DFT (PBEsol) gives CoNiSi4 (R-3m) an E_form of -0.56 eV atom⁻¹. PBE+rVV10L predicts that a neutral Al vacancy (V_Al) (site 2 of 2) in InAl2As3 (P3m1) (supercell size: 24 atoms) (remark: doubtful) has a M_tot per cell of 0.480 μ_B and a largest single-site spin moment (m_max) of 0.042 μ_B. DFT (PBE) gives Sb replacing Ge (Sb_Ge) (next to 4 Ge) in Si5Ge4Sn (Imm2) (1 out of 20) (remark: doubtful) a ΔE_sub of 0.83 eV. HSE06@PBE gives C substituting for N (4-fold site) in AlBN2 (Cm) (1 in 16) a computed E_gap (HOMO-LUMO) of 1.931 eV, a M_tot per cell of 1 μ_B and a largest single-site spin moment (m_max) of 0.213 μ_B. DFT (PBEsol) predicts that the (110) surface of Hg2SSe (Pmc21) (11.0 Å film) has a nearest-neighbor distance averaged over all atoms of 2.519 Å, a geometric slab thickness excluding atomic radii of 9.155 Å and a minimum nearest-neighbour distance of 2.407 Å. DFT-LDA predicts that a neutral Mo vacancy (V_Mo) in C15 ZrMo2 (Fd-3m) (24-atom host supercell, Mo-rich regime) (remark: doubtful: it includes the strain energy of another functional's geometry) has an energy of formation of 3.90 eV. DFT (PBEsol) predicts that the (010) surface of Bi3Sb (Cm) (9.1 Å film) has an electron affinity of 4.21 eV. DFT (PBEsol) gives a neutral C vacancy (V_C) (site 1 of 3) in Ta3NbC4 (Pmmm) (supercell size: 32 atoms) a density of states within about 0.4 eV of the Fermi energy of 0.338 states/eV per atom. DFT (PBEsol) predicts that Sc3InN4 (C2/m) has a volume per atom of 11.6 Å³/atom. DFT (PBEsol) predicts that a (11-20)-oriented surface of hexagonal FeTe (P63/mmc) (4.0-Å-thick slab) has an electron work function of 4.36 eV. Experimentally, FeTe (P4/nmm) has a work function of 4.43 eV (film, 10 layers, (001) face, UPS). DFT (PBE) gives the (11-20) surface of SnCdTe2 (R-3m) (4.5 Å film) an IP of 4.93 eV. DFT (PBEsol) predicts that SnGe2SiO8 (C2/m) has a lattice parameter a of 8.794 Å, a unit cell dimension b of 5.870 Å and a cell parameter along the c axis of 4.483 Å. optB86b-vdW predicts that a 2D sheet of 2H-SnS2 (P-3m1) (N = 3 layers) has an IP of 6.80 eV. When SnS2 (P-3m1) is measured, the ionisation energy is 6.44 eV (single crystal, 300 K, slight surface contamination, possible band bending, XPS). GFN1-xTB (tight binding) gives Ga replacing Si (Ga_Si) (next to 4 Si) in Si3C (P-4m2) (1-in-24 doping, with +1.2% equibiaxial strain parallel to (001)) a density of states within about 0.4 eV of the Fermi energy of 0.227 states/eV per atom. DFT (PBEsol) gives a (10-10)-oriented surface of Cd3Se2Te (P63mc) (11.4-Å-thick slab) a computed band-gap energy of 0.86 eV. PET-OMat-S (machine-learned potential) gives Si replacing Ge (Si_Ge) (next to 3 Pd and 6 Ti) in TiPdGe (P31m) (1 out of 9) a ΔE_sub of -0.37 eV. optB88-vdW gives nickeline (NiAs) (P63/mmc) a density of states within about 0.2 eV of the Fermi energy of 0.586 states/eV per atom. DFT (r2SCAN) predicts that a neutral O vacancy (V_O) in rutile TiO2 (P42/mnm) (48-atom host supercell, O-rich regime) has an energy of formation of 5.05 eV. DFT (PBEsol) gives a (001)-oriented surface of Ti2WGe6 (C222) (6.7-Å-thick slab) a density of states within about 0.2 eV of the Fermi energy of 0.921 states/eV per atom. DFT (PBE) gives a (11-20)-oriented surface of Al3NPAs (P3m1) (5.5-Å-thick slab) a computed band-gap energy of 0.67 eV. DFT (r2SCAN) predicts that a (100)-oriented surface of Ag2S (Cmcm) (9.3-Å-thick slab) (remark: doubtful: it includes the strain energy of another functional's geometry) has a γ_surf of 0.34 J m-2. PET-OMAD-S (machine-learned potential) predicts that the (11-20) surface of Sn2GeSi (P3m1) (4.2 Å film, hydrogen-capped) has a surface formation energy with respect to the bulk and H2 molecules of 0.227 J m-2. PBE+D3(BJ) predicts that As replacing S (As_S) in SnPtSSe3 (P3m1) (1 out of 4) has a ΔE_sub of 1.01 eV. DFT (PBEsol) gives BeCd2Te3 (Imm2) a lattice parameter a of 4.329 Å, a unit cell dimension b of 13.07 Å, a cell parameter along the c axis of 6.269 Å, a D_calc of 5.773 g cm⁻³, a nearest-neighbor distance averaged over all atoms of 2.560 Å and an average bond length from Cd to its 4 closest atoms of 2.797 Å.